First-principles data

We ran MACE-MPA-0 (machine-learned potential) on ordered CdS0.4Se0.4Te0.2 [I-4m2, No. 119] and found that its energy of formation is -0.60 eV per atom.
We ran SevenNet-0 (machine-learned potential) on Na3AgTa2Sb2O12 [R3] and found that its volume is 12.1 Å³ per atom.
We ran PBE+D3(BJ) on ordered Bi3SbSe0.5S0.5Te5 [P1, No. 1] (remark: doubtful: the gap is so narrow that the bands may be inverted) and found that its hole mass (harmonic mean over directions) is 0.104 m_e.
When a (0001)-oriented surface of rh-In2O3 (9.7-Å-thick slab) is calculated with PBE (remark: doubtful: it includes the strain energy of another functional's geometry), the surface energy is 1.14 J/m².
We ran r2SCAN on the V_Ge⁰ defect (site 1 of 2) in SnGe2N4 [P2_1/m, No. 11] (supercell size: 28 atoms) and found that its mean outward shift of the defect site's first shell of neighbours is 0.072 Å and its largest shift of a host atom is 0.455 Å.
When a neutral Se vacancy in a sheet of GeAsSe (24-atom cell) is calculated with PBEsol (remark: doubtful), the electron affinity is 4.37 eV.
When a (001)-oriented surface of orthorhombic MnP (11.7-Å-thick slab) is calculated with PBE, the surface energy is 1.95 J/m².
We ran PBEsol on a (11-20)-oriented surface of wurtzite BN (5.1-Å-thick slab) and found that its calculated smallest direct gap is 3.846 eV. In experiments on BN (hexagonal (h-BN), P63/mmc), the smallest direct gap is 6.45 eV (film, doped, 300 K, photocurrent excitation spectroscopy).
We ran PBE on the C_i⁰ defect in In3Te4 [Fd-3m, No. 227] (supercell size: 28 atoms) (remark: doubtful: the cells may differ in a second way, such as a distortion that only some of them made, so their differences needn't come from the stated change) and found that its density of states within about 0.4 eV of the Fermi level is 0.242 states/eV per atom.
When a (100)-oriented surface of NbTiGeSi3 [C2, No. 5] (8.4-Å-thick slab) is calculated with r2SCAN, the work function is 4.33 eV.
We ran PBEsol on Nb3AsP2 [Imm2, No. 44] and found that its energy of formation is -0.99 eV per atom.
When a (010)-oriented surface of Ta2O5 [Pmmn, No. 59] (19.5-Å-thick slab) is calculated with HSE06@PBE, the calculated smallest direct gap is 3.809 eV. In the lab, bulk Ta2O5 (Amm2) shows a band gap of 4.0 eV (powder, diffuse reflectance).